Calculated properties

GFN1-xTB (tight binding) run on zinc-blende SiGe in F4̄3m, #216, -1.6% biaxial strain in the (110) plane (remark: doubtful: the gap is so narrow that the bands may be crossed or inverted) finished: computed band gap = 0.1 eV; vs experimental value: Si0.5Ge0.5 (alloy, amorphous): optical gap 1.43 eV (film, hydrogenated a-Si,Ge:H, about 50 at.% Ge, magnetron sputtered, Tauc plot)
LDA run on ScGaAl2N4 in P-42m finished: computed minimum direct energy gap = 3.420 eV
PET-OMat-S (machine-learned potential) run on Au4Ag5Sn3 in P3m1 finished: average volume per atom = 20 Å^3/atom
PET-MAD-S 1.6 (machine-learned potential) run on ZrHfCN in P3m1, #156 finished: formation energy from the elements = -1.4 eV atom⁻¹
r2SCAN run on SiGe₇ in Amm2, #38, +1% uniaxial strain along [010] finished: average volume per atom = 23 Å^3/atom
RPBE run on SnTi₂O₆ in C222, #21 finished: formation energy from the elements = -2.4 eV atom⁻¹
LDA run on AlScN₂ in P4/mmm, #123 finished: average volume per atom = 10 Å^3/atom
MACE-MPA-0 (machine-learned potential) run on MnPdAsCl in P3m1, at 4 GPa finished: average volume per atom = 17 Å^3/atom
HSE06 run on In4SbBi3 in Pmma, Pmma order with 25% unlike pairs finished: computed band gap = 0.0 eV
PBEsol run on CsCl-type YMg (remark: without LO-TO splitting) finished: highest phonon wavenumber at q = 0 (without LO–TO splitting) = 229 1/cm
SevenNet-0+D3(BJ) (machine-learned potential) run on HgCl in I4/mmm, +1% biaxial strain in the (100) plane finished: average volume per atom = 28 Å^3/atom; vs experimental value: unstrained HgCl (I4/mmm): volume 27.35 Å³/atom (diffraction)
PBE run on NbOsO4 in Cmmm finished: formation energy from the elements = -1.7 eV atom⁻¹
MACE-MPA-0 (machine-learned potential) run on hexagonal La2O2S in P-3m1, -2.4% uniaxial strain along [0001] finished: average volume per atom = 20 Å^3/atom; vs experimental value: unstrained La2O2S (P-3m1): volume 19.70 Å³/atom (diffraction)
PBE run on Ca5CdO6 in Cm, +0.75% uniaxial strain along [100] finished: electron effective mass = 0.43 mₑ
rigid-ion Morse (force field) run on SnGeSi₂O₈ in Pmmm, #47 finished: average volume per atom = 9 Å^3/atom
GFN1-xTB (tight binding) run on zinc-blende GaP finished: empirically estimated Vickers hardness = 5.985 GPa, polycrystalline longitudinal sound velocity = 5.719 km/s, polycrystalline transverse sound velocity = 3.268 km/s, Debye characteristic temperature from elastic data = 382.8 K; vs experimental value: Vickers hardness 940 kgf/mm² (sphalerite, 50 g load, square pyramid), longitudinal speed of sound 6.33 km/s, transverse speed of sound 3.75 km/s, Debye temperature 435 K